First-principles data

When the plutonium silicide PuSi in Fm$\bar{3}$m, #225 is calculated with GGA-PBEsol (remark: not the ground state), the volume is 23.1 Å³ per atom. Experiment gives PuSi (Pnma) a volume of 21.85 Å³/atom (diffraction).

We ran LDA on ZnTiN2 in I-42d and found that its mean electron effective mass is 0.69 electron masses.

When MoSnSeTe$_3$ in P$\bar{6}$m2, #187 is calculated with r²SCAN+rVV10, the density is 6.884 g/cm³, the mean distance to the nearest neighbour is 2.812 Å, the lattice constant a is 3.658 Å, the lattice constant c is 28.16 Å and the mean distance from the Sn site to its 6 nearest neighbours is 2.876 Å.

When intermetallic V$_2$Fe$_2$Co$_3$ in R3m, #160 is calculated with r²SCAN, the formation energy is 0.09 eV per atom.